At the MVS level, monoclinic C<sub>2</sub>H<sub>12</sub>Al<sub>2</sub>N<sub>2</sub> (space group P2<sub>1</sub>/c) shows a harmonic mean of the directional hole effective masses of 1.748 m₀. At the vdW-DF2 level, orthorhombic CsRbMgI4 (space group Cmcm) shows a harmonic mean of the directional hole effective masses of 1.214 m₀ and an E − E(I4mm ordering) of 0.650 meV per atom. According to r²SCAN+D3(BJ), monoclinic C<sub>3</sub>H<sub>9</sub>ClSi (space group P2<sub>1</sub>/m) (P = 4 GPa) has a harmonic mean of the directional hole effective masses of 1.422 m₀. At the OFR2 level, InGaN2 (space group P-3m1) shows a harmonic mean of the directional hole effective masses of 0.620 m₀. At the TASK level, tetragonal NaBeSb (space group P4/nmm) (lattice parameters set to NaBeAs values) shows a harmonic mean of the directional hole effective masses of 0.251 m₀. According to r2SCAN meta-GGA, rhombohedral lead zirconate (space group R-3) (under uniaxial strain of +1% in the [0001] direction) has a harmonic mean of the directional hole effective masses of 0.811 m₀, a strain energy E<sub>s</sub> of -0.084 meV per atom and a uniaxial tensile stress (negative in compression) of 0.097 GPa. At the MGGAC level, tetragonal LiSbO<sub>2</sub> (space group P4/nmm) shows a harmonic mean of the directional hole effective masses of 0.570 m₀ and a median energy of optical transitions of 4.884 eV. According to mBJ, orthorhombic cobalt phosphosulfide (space group Pmn2<sub>1</sub>) has a harmonic mean of the directional hole effective masses of 0.420 m₀ and a median energy of optical transitions of 3.837 eV. At the GGA-PBEsol level, tetragonal Ga<sub>7</sub>N<sub>2</sub>P<sub>5</sub> (space group I-4m2) (under uniaxial strain of +2.25% in the [001] direction) (remark: doubtful: the gap is so narrow that the bands may be inverted) shows a harmonic mean of the directional hole effective masses of 0.127 m₀. At the HISS level, triclinic C<sub>23</sub>H<sub>6</sub>F<sub>10</sub>O<sub>2</sub>S<sub>2</sub> (space group P-1) (remark: doubtful) shows a harmonic mean of the directional hole effective masses of 2.477 m₀. According to r2SCAN meta-GGA, orthorhombic Be<sub>2</sub>Hg<sub>3</sub>S<sub>4</sub>Se (space group Imm2) has a harmonic mean of the directional hole effective masses of 0.257 m₀. At the r2SCAN meta-GGA level, monoclinic Bi<sub>3</sub>SbO<sub>2</sub>S<sub>4</sub> (space group Cm) (P = 3 GPa) shows a harmonic mean of the directional hole effective masses of 1.585 m₀. According to rev-vdW-DF2, orthorhombic CBrN (space group Pmmn) (remark: doubtful) has a harmonic mean of the directional hole effective masses of 1.669 m₀. At the r²SCAN+D3(BJ) level, monoclinic C<sub>24</sub>H<sub>16</sub>S<sub>2</sub> (space group P2<sub>1</sub>/c) (P = 1 GPa) shows a harmonic mean of the directional hole effective masses of 2.506 m₀. According to DFT-LDA, orthorhombic Ti<sub>3</sub>Ni<sub>3</sub>GeSi<sub>2</sub> (space group Imm2) has a harmonic mean of the directional hole effective masses of 1.082 m₀. According to r2SCAN meta-GGA, orthorhombic GeHfO<sub>4</sub> (space group Amm2) (remark: doubtful) has a harmonic mean of the directional hole effective masses of 3.319 m₀. According to MGGAC, trigonal RbKPb<sub>2</sub>As<sub>2</sub> (space group P3m1) has a harmonic mean of the directional hole effective masses of 0.491 m₀. At the r2SCAN meta-GGA level, Pb3Zn2S2Te3 (space group Cm) shows a harmonic mean of the directional hole effective masses of 0.615 m₀. According to r²SCAN+rVV10, As4Se2S3 (space group C2/c) (-3.6% uniaxial strain along [100]) has a harmonic mean of the directional hole effective masses of 0.378 m₀ and a median energy of optical transitions of 3.907 eV. According to r2SCAN meta-GGA, tetragonal CsRbH<sub>2</sub>Cl<sub>4</sub> (space group I422) (P = 0.5 GPa) (remark: doubtful) has a harmonic mean of the directional hole effective masses of 1.457 m₀. According to DFT-LDA, triclinic C<sub>8</sub>H<sub>8</sub>N<sub>18</sub>O<sub>8</sub> (space group P-1) (-1% (001) biaxial strain) has a harmonic mean of the directional hole effective masses of 5.375 m₀. At the r2SCAN meta-GGA level, monoclinic Pb<sub>2</sub>Ti<sub>4</sub>O<sub>9</sub>F<sub>2</sub> (space group C2/m) (+1% (010) biaxial strain) shows a harmonic mean of the directional hole effective masses of 2.563 m₀, a strain energy E<sub>s</sub> of 1.180 meV per atom and an avg. in-plane stress (+ = tension) of 1.861 GPa. At the mTASK level, cubic Y<sub>4</sub>C<sub>3</sub> (space group I-43d) (P = 1.5 GPa) shows a harmonic mean of the directional hole effective masses of 0.238 m₀. At the r²SCAN+D3(BJ) level, orthorhombic chlorine (space group Cmce) (remark: doubtful) shows a harmonic mean of the directional hole effective masses of 4.017 m₀. According to GGA-PBEsol, cubic cesium manganese iodide (space group Pm-3m) has a harmonic mean of the directional hole effective masses of 0.498 m₀ and a largest on-site spin moment of 4.097 μ_B. In the lab, CsMnI3 (P63/mmc) shows an ordered moment of 3.7 μB (powder, for Mn, neutron diffraction). According to r2SCAN meta-GGA, tetragonal Ba<sub>2</sub>InO<sub>3</sub>Br (space group P4/nmm) has a harmonic mean of the directional hole effective masses of 0.891 m₀, a G<sub>VRH</sub> of 32.85 GPa, a VRH Young's modulus of 82.67 GPa, a C<sub>11</sub> of 119.5 GPa and a C<sub>12</sub> of 66.55 GPa. At the GFN1-xTB (tight binding) level, alpha-silicon nitride (sheared by +1.8% between the [0001] and [11-20] axes) (remark: doubtful) shows a harmonic mean of the directional hole effective masses of 2.480 m₀. At the TASK level, tetragonal AuInGeS<sub>4</sub> (space group I-4) (remark: doubtful) shows a harmonic mean of the directional hole effective masses of 2.210 m₀. At the rSCAN level, monoclinic Pb<sub>2</sub>Hf<sub>2</sub>ZrO<sub>8</sub> (space group C2/m) (P = 20 GPa) shows a harmonic mean of the directional hole effective masses of 0.761 m₀ and a median energy of optical transitions of 7.991 eV. At the AM05 level, cubic Au<sub>2</sub>Se (space group Pn-3m) shows a harmonic mean of the directional hole effective masses of 0.725 m₀, a C<sub>11</sub> of 53.01 GPa, a C<sub>12</sub> of 51.45 GPa and a C<sub>44</sub> of -4.53 GPa. At the HSE06 hybrid DFT level, rhombohedral MgZnIn<sub>4</sub>Se<sub>8</sub> (space group R3m) (remark: doubtful) shows a harmonic mean of the directional hole effective masses of 0.639 m₀. At the OFR2 level, trigonal Ba<sub>2</sub>CaTe<sub>3</sub> (space group P-3m1) shows a harmonic mean of the directional hole effective masses of 0.415 m₀.